Calculated properties

We ran DFT (r2SCAN) on RbSrIrH6 (F-43m) and found that its mean electron mass is 0.67 electron masses.

We ran DFT-PBEsol on tetragonal Ta2MnFeRu4 (I4/mmm) (remark: without LO-TO splitting) and found that its top optical phonon is 257 cm⁻¹.

We ran r²SCAN+D3(BJ) on trigonal Hf2SnS2Se4 (P3m1) (biaxial ε∥ = +3%, (0001) plane) and found that its lattice constant a is 3.841 Å, its lattice constant c is 18.04 Å, its density is 6.167 g/cm³, its mean distance to the nearest neighbour is 2.653 Å, its shortest distance from Sn to its first shell of neighbours is 2.627 Å and its longest distance from Sn to its first shell of neighbours is 2.711 Å.

We ran DFT-PBEsol on orthorhombic ZrV2C2 (Immm) (lattice parameters set to ZrTa2C2 values) and found that its density of states within about 0.2 eV of the Fermi level is 0.472 states/eV per atom, its Drude plasma energy (mean over directions) is 3.266 eV and its resistivity times mean free path, ρλ (mean over directions) is 17.10 10⁻¹⁶ Ω m².

We ran DFT (r2SCAN) on Ba3MgO4 (Pm-3m) (remark: doubtful: the cell and its end members may not have kept one structure) and found that its energy of mixing from MgO and BaO in the Fm-3m structure is 406.0 meV/atom.

When tetragonal Ru2Pt3Ag (P4/mmm) (lattice parameters set to Ru2Ni3Ag values) is calculated with DFT-PBEsol, the lowest optical phonon at the zone centre (negative if imaginary) is 100.0 cm⁻¹.

When trigonal Cd2MnI6 (P-31m) is calculated with DSH, the net moment is 0.6 μB per atom.

When triclinic CsPOBrCl3 (P1) is calculated with DFT-PBEsol, the shear modulus (Hill average) is 2.94 GPa, the Young's modulus (Hill average) is 7.69 GPa, the Poisson's ratio (Hill average) is 0.308, the longitudinal speed of sound in a polycrystal is 1.886 km/s and the transverse speed of sound in a polycrystal is 0.994 km/s.

We ran SevenNet-0 (machine-learned potential) on hexagonal ordered Al0.25Ga0.75OF (P-6m2) and found that its volume is 12 Å³ per atom.

We ran DFT (LDA) on orthorhombic MgCaZn3O5 (Imm2) and found that its energy of formation is -2.2 eV per atom.

We ran PET-OMat-S (machine-learned potential) on KLi2Sb (Fm-3m) and found that its lowest optical phonon at the zone centre (negative if imaginary) is 115.8 cm⁻¹.

We ran hybrid DFT (HSE06) on monoclinic AgCuBi (C2/m) and found that its density of states within about 0.2 eV of the Fermi level is 0.337 states/eV per atom.

When BaSr3AsSe2I (Pm) is calculated with WC (remark: doubtful: it includes the strain energy of another functional's geometry), the energy of formation is -1.8 eV per atom.

When tetragonal TaTi2Mo5 (I4/mmm) is calculated with DFT (r2SCAN), the energy of formation is -0.1 eV per atom.

We ran DFT (r2SCAN) on In2Al5P3As4 (R3m) and found that its calculated band gap is 1.7 eV.

When monoclinic Sc4Ga3Si5 (Cm) is calculated with PET-OMat-S (machine-learned potential), the energy of formation is -0.4 eV per atom.

When CaYCo2Ge2 (P-3m1) is calculated with DFT (r2SCAN) (remark: doubtful: it relaxed to a cell whose proportions differ from the given one's by over 8%), the bulk modulus is 87 GPa.

When rhombohedral NiCr2SnO6 (R3) is calculated with hybrid DFT (HSE06), the lowest optical phonon at the zone centre (negative if imaginary) is 188.7 cm⁻¹.

We ran TPSS on rhombohedral BeCdZn2S4 (R3m) and found that its mean electron mass is 0.21 electron masses.

When AgInTe2 (I-42d) is calculated with DFT (r2SCAN), the volume is 34 Å³ per atom. As measured, it has a volume of 33.02 Å³/atom (diffraction).

We ran PET-OMAD-S (machine-learned potential) on α-silver gallium oxide and found that its lowest optical phonon at the zone centre (negative if imaginary) is 79.57 cm⁻¹.

We ran DFT (LDA) on hexagonal Ti2ZnN (P6_3/mmc) and found that its volume is 12 Å³ per atom.

When La2LuNi2 (Cmmm) is calculated with MACE-MPA-0 (machine-learned potential), the energy of formation is -0.3 eV per atom.

When In2Ga2P3Bi (R3m) is calculated with DFT (r2SCAN), the density is 5.400 g/cm³, the mean distance to the nearest neighbour is 2.501 Å, the lattice constant a is 4.172 Å, the lattice constant c is 41.07 Å and the mean distance from the Bi site to its 4 nearest neighbours is 2.665 Å.